| crystal | space group | case | method | remark | result | lab value |
|---|---|---|---|---|---|---|
| (010) orthorhombic Fe2Co surface | #69 | 4.0 Å thick film | DFT (PBEsol) | - | magnetic moment per atom 2.37 μB per atom | - |
| monoclinic Ge3Si3N8 | #6 | - | DFT (PBEsol) | - | cell parameter a 7.852 angstrom; b-axis length 3.009 angstrom; cell parameter along the c axis 7.879 angstrom | - |
| orthorhombic Re2MoO9 | #65 | - | LAK | doubtful: it includes the strain energy of another functional's geometry | E_form -1.84 eV/atom | - |
| tetragonal AgO | #131 | fluorine-for-oxygen substitution (F_O), substitution level 1/16 | DFT (PBE) | - | DOS near EF (about ±0.4 eV) 0.510 states/eV per atom | - |
| AgAlTe2 | I-42d | (110) surface, 11.0 Å film | HSE06@PBE | - | calculated band gap 2.10 eV | bulk AgAlTe2 (I-42d): band gap 2.27 eV (300 K, room-temperature measurement quoted from Tell et al.) |
| (110) tetragonal TiReFeCo surface | #99 | 8.3 Å thick film | DFT-LDA | - | surface energy 2.61 J/m² | - |
| (110) tetragonal GeSiO4 surface | #109 | 4.3 Å thick film | MACE-MPA-0 (machine-learned potential) | - | surface energy 0.85 J/m² | - |
| RuCo | R-3m | - | r2SCAN meta-GGA | not the ground state | calculated band gap 0.00 eV | - |
| rhombohedral CoPd | #166 | - | DFT (PBE) | - | cell volume per atom 13.4 Å³ per atom | - |
| rhombohedral Na4LiF5 | #166 | neutral sodium vacancy (V_Na) (site 1 of 2), relative to the pure elements, supercell of 30 atoms | DFT (PBEsol) | - | formation energy E_f 6.16 eV | - |
| Ta3Nb | Fm-3m | - | MS2 | - | DOS near EF (about ±0.4 eV) 1.284 states/eV per atom | - |
| monteponite (CdO) | - | (001) surface plane, 14.1 Å thick film | DFT-LDA | - | calculated band gap 0.00 eV | bulk CdO (Fm-3m): band gap 0.84 eV (100 K, thermoreflectance) |
| rhombohedral Zr3CN | #161 | - | optB88-vdW | - | cell volume per atom 15.0 Å³ per atom | - |
| orthorhombic HfTaMoNb2C5 | #44 | - | DFT (PBEsol) | doubtful: it includes the strain energy of another functional's geometry | mixing enthalpy with respect to Imm2 HfTa2Nb2C5 and Imm2 HfMo2Nb2C5 -1.728 meV/atom | - |
| hexagonal Hf3MoW2N6 | #189 | - | vdW-DF-C09 | doubtful: it includes the strain energy of another functional's geometry | mixing enthalpy with respect to P-6m2 HfWN2 and P-6m2 HfMoN2 -1.692 meV/atom | - |
| tetragonal Na6AsPS8 | #81 | - | DFT (PBEsol) | doubtful: the cell and its end members may not have kept one structure | mixing enthalpy with respect to P-421c Na3PS4 and P-421c Na3AsS4 0.618 meV/atom | - |
| CuI | P3m1 | sheet, 1 layer | PBE+D3(BJ) | - | electron affinity 2.62 eV | CuI (F-43m): electron affinity 2.1 eV |
| Hg4GaVO8 | F222 | neutral Hg vacancy (site 2 of 2), 28-atom cell | DFT (PBEsol) | - | net spin magnetization integrated over the cell 2.001 μ_B; maximum local spin moment 0.261 μ_B | - |
| monoclinic In2ScGaAl4N8 | #8 | - | mBJ | doubtful | hole effective mass mh* harmonically averaged over directions 0.993 m_e | - |
| AlN | F-43m | (110) surface, 18.6 Å film | r2SCAN meta-GGA | - | average nearest-neighbor distance 1.866 angstrom; geometric slab thickness excluding atomic radii 16.95 angstrom; minimum interatomic distance 1.779 angstrom | - |
| cubic ZrTa3C4 | #221 | - | PET-OMAD-S (machine-learned potential) | - | cell volume per atom 11.3 Å³ per atom | - |
| monoclinic GeSi2N4 | #11 | neutral silicon vacancy (V_Si) (site 2 of 2), 28-atom simulation cell | HSE06 hybrid DFT | doubtful | net spin magnetization integrated over the cell 4 μ_B | - |
| cubic Ga4PN3 | #215 | - | DFT (PBE) | - | cell parameter a 4.799 angstrom | - |
| Pd2AgSn2 | P3m1 | neutral Pd vacancy (next to 3 Ag, 3 Pd and 5 Sn), 30-atom cell, from the pure elements | rSCAN | doubtful: it includes the strain energy of another functional's geometry | formation energy E_f 0.70 eV | - |
| tetragonal Ga4Sb2AsP | #111 | - | LAK | - | cell volume per atom 26.3 Å³ per atom | - |
| Ga3N2P | P3m1 | neutral N vacancy (site 1 of 4), 36-atom cell, from the pure elements | PET-MAD-S 1.6 (machine-learned potential) | - | formation energy E_f 2.58 eV | - |
| RhGe | - | (100)-cut slab, t ≈ 9 Å, outermost Ge atoms replaced with Sb | r2SCAN meta-GGA | - | DOS near EF (about ±0.2 eV) 0.667 states/eV per atom | - |
| (11-20) trigonal Sn2Si3C4Ge surface | #156 | 5.2 Å thick film | DFT (PBE) | - | surface energy 1.11 J/m² | - |
| HfS2 | - | two-dimensional (2D) nanosheet | RPBE | - | valence band maximum below the vacuum level 6.36 eV | - |
| (110) tetragonal Mn2CoPd surface | #123 | 4.1 Å thick film | r2SCAN meta-GGA | - | DOS near EF (about ±0.2 eV) 0.603 states/eV per atom; electron spin polarization in an energy window around EF -48.39 %; maximum local spin moment 3.898 μ_B | - |
| monoclinic V2MoO8 | #8 | - | B3LYP | - | calculated minimum direct band gap 2.889 eV | - |
| trigonal SnSi5C6 | #156 | neutral lithium interstitial defect (Li_i), relative to the pure elements, supercell of 48 atoms | PBE+D3(BJ) | doubtful: it includes the strain energy of another functional's geometry | formation energy E_f 2.59 eV | - |